{"compound": "bct In", "method": "rSCAN", "density of electronic states g(E) within roughly 0.4 eV on either side of the Fermi level [states/eV per atom]": 0.413}
{"compound": "tetragonal Y2PS", "space_group": "P4/mmm", "method": "LDA", "density of electronic states g(E) within roughly 0.4 eV on either side of the Fermi level [states/eV per atom]": 0.296}
{"compound": "Nb", "space_group": "Im-3m", "method": "WC", "remark": "doubtful", "density of electronic states g(E) within roughly 0.4 eV on either side of the Fermi level [states/eV per atom]": 1.365}
{"compound": "rock-salt ZrN", "method": "PBEsol+SOC", "density of electronic states g(E) within roughly 0.4 eV on either side of the Fermi level [states/eV per atom]": 0.321}
{"compound": "cubic Pt3Au", "space_group": "Pm-3m", "method": "PBE", "density of electronic states g(E) within roughly 0.4 eV on either side of the Fermi level [states/eV per atom]": 1.103}
{"compound": "hexagonal Mg6CdIn", "space_group": "P-6m2", "method": "WC", "density of electronic states g(E) within roughly 0.4 eV on either side of the Fermi level [states/eV per atom]": 0.383}
{"compound": "YCu", "space_group": "R-3m", "method": "PBE", "density of electronic states g(E) within roughly 0.4 eV on either side of the Fermi level [states/eV per atom]": 0.717}
{"compound": "D022 VAl3", "method": "SCAN", "density of electronic states g(E) within roughly 0.4 eV on either side of the Fermi level [states/eV per atom]": 0.202}
{"compound": "A15 Mo3Si", "lab value": "Young's modulus 304.11 GPa, C11 505 GPa (single crystal, nanoindentation), C44 130 GPa (single crystal, nanoindentation)", "method": "PBEsol", "density of electronic states g(E) within roughly 0.4 eV on either side of the Fermi level [states/eV per atom]": 0.484, "Voigt–Reuss–Hill shear modulus [GPa]": 139.3, "VRH Young's modulus [GPa]": 356.5, "elastic stiffness c11 [GPa]": 503.9, "elastic stiffness c12 [GPa]": 151.6, "elastic stiffness c44 [GPa]": 119.1}
{"compound": "rock-salt ZrC", "method": "r2SCAN", "density of electronic states g(E) within roughly 0.4 eV on either side of the Fermi level [states/eV per atom]": 0.143, "Drude plasma energy ħω_p averaged over directions [eV]": 3.220, "product of resistivity and electron mean free path, averaged over directions [10⁻¹⁶ Ω m²]": 32.35}
{"compound": "cubic Al3Ag", "space_group": "Pm-3m", "method": "PBEsol", "density of electronic states g(E) within roughly 0.4 eV on either side of the Fermi level [states/eV per atom]": 0.349, "largest normal-mode wavenumber at the simulation cell's Brillouin-zone center [cm^-1]": 286.4, "ΔH_mix from the Fm-3m end members Al and Ag [meV/atom]": 22.21}
{"compound": "rock-salt TiN", "lab value": "shear modulus 176.2 GPa, Young's modulus 340 GPa, C11 625 GPa (cubic), C12 165 GPa (cubic), C44 163 GPa (cubic)", "method": "PBEsol", "density of electronic states g(E) within roughly 0.4 eV on either side of the Fermi level [states/eV per atom]": 0.398, "Voigt–Reuss–Hill shear modulus [GPa]": 187.8, "VRH Young's modulus [GPa]": 466.1, "elastic stiffness c11 [GPa]": 606.6, "elastic stiffness c12 [GPa]": 146.6, "elastic stiffness c44 [GPa]": 163.9}
{"compound": "Al2PN", "space_group": "P-4m2", "method": "LAK", "density of electronic states g(E) within roughly 0.4 eV on either side of the Fermi level [states/eV per atom]": 0.088}
{"compound": "cubic Sc4Ag3Rh", "space_group": "Im-3m", "method": "WC", "density of electronic states g(E) within roughly 0.4 eV on either side of the Fermi level [states/eV per atom]": 0.817}
{"compound": "face-centered cubic Li", "lab value": "Li (Im-3m): plasma energy 6.4 eV (Drude fit to optical data)", "method": "PBE", "density of electronic states g(E) within roughly 0.4 eV on either side of the Fermi level [states/eV per atom]": 0.476, "Drude plasma energy ħω_p averaged over directions [eV]": 6.636, "product of resistivity and electron mean free path, averaged over directions [10⁻¹⁶ Ω m²]": 9.409, "energy relative to bcc [meV/atom]": 1.64}
{"compound": "C16 Al2Cu", "method": "LDA", "density of electronic states g(E) within roughly 0.4 eV on either side of the Fermi level [states/eV per atom]": 0.329}
{"compound": "face-centered cubic Pd", "method": "PBE", "remark": "doubtful", "density of electronic states g(E) within roughly 0.4 eV on either side of the Fermi level [states/eV per atom]": 1.674}
{"compound": "cubic ScPd", "space_group": "Pm-3m", "method": "r2SCAN", "density of electronic states g(E) within roughly 0.4 eV on either side of the Fermi level [states/eV per atom]": 0.637}
{"compound": "monoclinic LaNbSe4", "space_group": "C2/c", "method": "PBEsol", "density of electronic states g(E) within roughly 0.4 eV on either side of the Fermi level [states/eV per atom]": 0.166}
{"compound": "InSn3", "space_group": "I4/mmm", "method": "PBE+D3(BJ)", "remark": "doubtful: the k-mesh, or the interpolation on it, may be too coarse", "density of electronic states g(E) within roughly 0.4 eV on either side of the Fermi level [states/eV per atom]": 0.472}
{"compound": "rock-salt HfC", "method": "PBE", "density of electronic states g(E) within roughly 0.4 eV on either side of the Fermi level [states/eV per atom]": 0.148}
{"compound": "tetragonal ScPbS2", "space_group": "P4/mmm", "method": "PBEsol", "density of electronic states g(E) within roughly 0.4 eV on either side of the Fermi level [states/eV per atom]": 0.520, "Voigt–Reuss–Hill shear modulus [GPa]": 31.70, "VRH Young's modulus [GPa]": 83.33, "largest normal-mode wavenumber at the simulation cell's Brillouin-zone center [cm^-1]": 239.8, "mixing energy relative to ScS and PbS in the Fm-3m structure [meV/atom]": 264.4, "VRH Poisson's ratio": 0.315}
{"compound": "cubic MoSTe", "space_group": "F-43m", "method": "PBEsol", "density of electronic states g(E) within roughly 0.4 eV on either side of the Fermi level [states/eV per atom]": 0.649}
{"compound": "cubic YScCu2", "space_group": "Fm-3m", "method": "PBE", "density of electronic states g(E) within roughly 0.4 eV on either side of the Fermi level [states/eV per atom]": 0.798, "Voigt–Reuss–Hill shear modulus [GPa]": 31.30, "VRH Young's modulus [GPa]": 82.94, "largest normal-mode wavenumber at the simulation cell's Brillouin-zone center [cm^-1]": 195.0, "VRH Poisson's ratio": 0.325, "polycrystalline P-wave velocity [km/s]": 4.619}